{"formula": "Na4Li2PSb", "sg": "Amm2", "xc": "optB88-vdW", "calculated min. direct gap [eV]": 0.802}
{"formula": "LiScSe₂", "sg": "R3̄m", "xc": "AM05", "calculated min. direct gap [eV]": 1.893}
{"formula": "SiC", "sg": "Imm2", "xc": "LC-ωPBE", "calculated min. direct gap [eV]": 7.798, "lab value": "SiC (3C, F-43m): smallest direct gap 6.0 eV (298 K)"}
{"formula": "Cd₆ZrO₈", "sg": "Fm3̄m", "xc": "vdW-DF2", "remark": "doubtful: the gap is so narrow that the bands may be crossed or inverted", "calculated min. direct gap [eV]": 0.088}
{"formula": "CdZn₅SSe₅", "sg": "Cm", "case": "strained +3.6% in shear between [001] and [010]", "xc": "DD-r2SCANH", "calculated min. direct gap [eV]": 2.779}
{"formula": "CsYHgBr₆", "sg": "P312", "case": "under an applied pressure of 2 GPa", "xc": "PBEsol", "calculated min. direct gap [eV]": 1.899}
{"formula": "TaAsO5", "sg": "P4/nmm", "xc": "r2SCAN", "calculated min. direct gap [eV]": 4.789}
{"formula": "KCu₃Se₂", "sg": "P3̄m1", "xc": "DD-r2SCANH", "calculated min. direct gap [eV]": 2.726}
{"formula": "KCuTe", "sg": "P6₃/mmc", "xc": "MS2", "calculated min. direct gap [eV]": 0.836}
{"formula": "ordered Sc₀.₅Ga₀.₂₅Al₀.₂₅N", "sg": "P2/m", "xc": "B3PW91", "calculated min. direct gap [eV]": 2.610}
{"formula": "Na₂TaSBr₅", "sg": "I4mm", "xc": "DD-r2SCANH", "calculated min. direct gap [eV]": 3.871}
{"formula": "Ca2NI", "sg": "P63/mmc", "xc": "LAK", "calculated min. direct gap [eV]": 2.971}
{"formula": "ordered Ba₀.₂₅Sr₀.₇₅O", "sg": "Pm3̄m", "case": "(001)-plane biaxial strain: -1%", "xc": "TASK", "calculated min. direct gap [eV]": 3.837}
{"formula": "ordered Ge₀.₁₂₅Si₀.₈₇₅", "sg": "Pm", "xc": "B1WC", "remark": "doubtful", "calculated min. direct gap [eV]": 1.081}
{"formula": "ordered Sn₀.₂₅Si₀.₇₅", "sg": "Imm2", "case": "uniaxial ε_[001] = +1.6%, ε⊥ = 0", "xc": "M08-HX", "calculated min. direct gap [eV]": 2.794}
{"formula": "open-framework Si (Si24)", "xc": "DD-r2SCANH", "calculated min. direct gap [eV]": 1.170, "lab value": "smallest direct gap 1.39 eV (powder, optical absorption edge)"}